First-principles data

Within GGA-PBE, In3Ga3N4Sb2 (Cm) (remark: doubtful: it includes the strain energy of another functional's geometry) is found to have a formation energy from the elements of 0.1 eV/atom. Within BLYP, a two-dimensional (2D) nanosheet of BiSc5Se2Te7 is found to have a calculated band gap Eg of 0.8 eV. TaTiNb2Cu4 (P4mm, no. 99) (16 GPa) was studied in AM05, where its DOS near EF (about ±0.2 eV) equals 0.797 states/eV per atom. Within GGA-PBE, La5AgPb3 (P63/mcm, no. 193) (+2.4% biaxial strain parallel to (10-10)) is found to have a calculated band gap Eg of 0.0 eV. In experiments on Cu2HgSnS4 (I-42m), a = 5.58 Å (tetragonal) and the density is 5.66 g/cm³ (tetragonal, from X-ray cell). Within GGA-PBEsol, velikite (Cu2HgSnS4) is found to have an a-axis length of 5.540 Å, a lattice constant c of 10.89 Å, a density of 5.711 g/cc and a mean NN distance of 2.336 Å. ordered Sn0.5Ge0.5 (Pmm2, no. 25) ([010] axis strained uniaxially by -1%) was studied in GFN1-xTB (tight binding), where its volume equals 28 Å^3/atom. ordered SbCl0.5Br2.5 (Amm2, no. 38) was studied in PBE+D3(BJ), where its calculated minimum direct energy gap equals 2.874 eV. Within GGA-PBE, calcium cyanamide (R-3m, no. 166) ([11-20] axis strained uniaxially by +1.2%) is found to have an orientationally averaged effective hole mass (harmonic average) of 0.879 m₀, a total energy per atom referenced to zero strain of 0.431 meV per atom and a stress along the uniaxial loading direction (positive for tension) of 0.893 GPa. Ga2AlP3 (Cc, no. 9) ([001] axis strained uniaxially by +1.5%) was studied in GGA-PBEsol, where its total energy per atom referenced to zero strain equals 1.807 meV per atom and its stress along the uniaxial loading direction (positive for tension) equals 1.980 GPa. Pb2ZrNbO6 (P4mm, no. 99) was studied in r²SCAN, where its calculated band gap Eg equals 0.0 eV. ScAlIn2N4 (P2/m, no. 10) (-1% biaxial strain parallel to (001)) was studied in GGA-PBE, where its volume equals 11 Å^3/atom. manganese metagermanate (R3, no. 146) (constrained to the MnSnO3 lattice) was studied in GGA-PBE, where its magnetic moment equals 0.0 μ_B/atom. Within LAK, HfZrTi2Si8 (C222) (+1.2% shear strain between [100] and [001]) is found to have a calculated band gap Eg of 0.0 eV. WCrGe2Si2 (Amm2, no. 38) (-2% biaxial strain parallel to (100)) was studied in DFT-LDA, where its calculated band gap Eg equals 0.0 eV. hcp Ru (P63/mmc) was studied in DFT-LDA (remark: without LO-TO splitting), where its highest phonon wavenumber at q = 0 (without LO–TO splitting) equals 277 cm⁻¹. SnHgS2 (P4mm) was studied in rev-vdW-DF2, where its formation energy from the elements equals -0.2 eV/atom. Within DFT-LDA, cubic Laves phase ZrMo2 is found to have a DOS near EF (about ±0.2 eV) of 0.534 states/eV per atom. Experiment gives BaTiO3 (P4mm) a = 3.995, c = 4.033 Å (tetragonal perovskite, powder, XRD Rietveld refinement). tetragonal BaTiO3 (P4mm) was studied in GGA-PBEsol (remark: doubtful), where its lattice constant c equals 4.050 Å. TaNb2P3 (Fdd2, no. 43) was studied in GGA-PBE, where its calculated band gap Eg equals 0.0 eV. Measurements on Bi2Te3 (R-3m) find a formation enthalpy of -18.7 kcal/mol (rhombohedral, 298 K). rhombohedral Bi2Te3 (R-3m) was studied in PET-OMat-S (machine-learned potential), where its formation energy from the elements equals 0.1 eV/atom. MnPtTe2 (P-3m1, no. 164) was studied in SCAN, where its magnetic moment equals 0.0 μ_B/atom. PtNi7Ge7Si (Cm, no. 8) (+1.6% biaxial strain parallel to (001)) was studied in GGA-PBEsol (remark: doubtful), where its total energy per atom referenced to zero strain equals 4.104 meV per atom. ordered Cd0.5Zn0.5Cl2 (C2/m, no. 12) was studied in BLYP+D3, where its formation energy from the elements equals -1.5 eV/atom. ruthenium(IV) oxide (P42/mnm, no. 136) was studied in GFN1-xTB (tight binding), where its lowest zone-center optical phonon frequency (negative if imaginary) equals 156.1 cm⁻¹. Within HSE, TaNbP2O10 (Pm, no. 6) is found to have a calculated minimum direct energy gap of 3.576 eV. BaSrZr2O6 (Amm2, no. 38) was studied in PW91 (remark: doubtful: it includes the strain energy of another functional's geometry), where its formation energy from the elements equals -3.5 eV/atom. cubic K2ReBr6 (Fm-3m) was studied in PET-OMat-S (machine-learned potential) (remark: not the ground state), where its bulk modulus B0 equals 11 GPa. In the lab, MnTe2 (Pa-3) shows an ordered moment of 4.28 μB (for Mn, at 4 K). manganese ditelluride (Pa-3, no. 205) was studied in RPBE, where its DOS near EF (about ±0.4 eV) equals 0.851 states/eV per atom, its spin polarisation near the Fermi level equals -29.94 % and its max. atomic spin moment ms equals 2.845 μB. Within GGA-PBE, TiNb2Si6 (C222) is found to have a DOS near EF (about ±0.2 eV) of 0.258 states/eV per atom. bct indium was studied in r²SCAN, where its DOS near EF (about ±0.2 eV) equals 0.424 states/eV per atom and its mean carrier speed at the Fermi energy equals 15.77 10⁵ m/s. MoRu (P4/mmm) was studied in DFT-LDA, where its DOS near EF (about ±0.2 eV) equals 1.004 states/eV per atom and its mean carrier speed at the Fermi energy equals 6.381 10⁵ m/s. Within GGA-PBE, TiWO5 (Pmma, no. 51) is found to have a CBM effective mass of 0.46 m₀.